Computed values

- RuO2 in P42/mnm, +0.75% uniaxial strain along [110]: GFN1-xTB (tight binding) mean atomic volume 10.6 Å^3/atom; vs lab value: unstrained RuO2 (P42/mnm): volume = 10.45 Å³/atom (diffraction)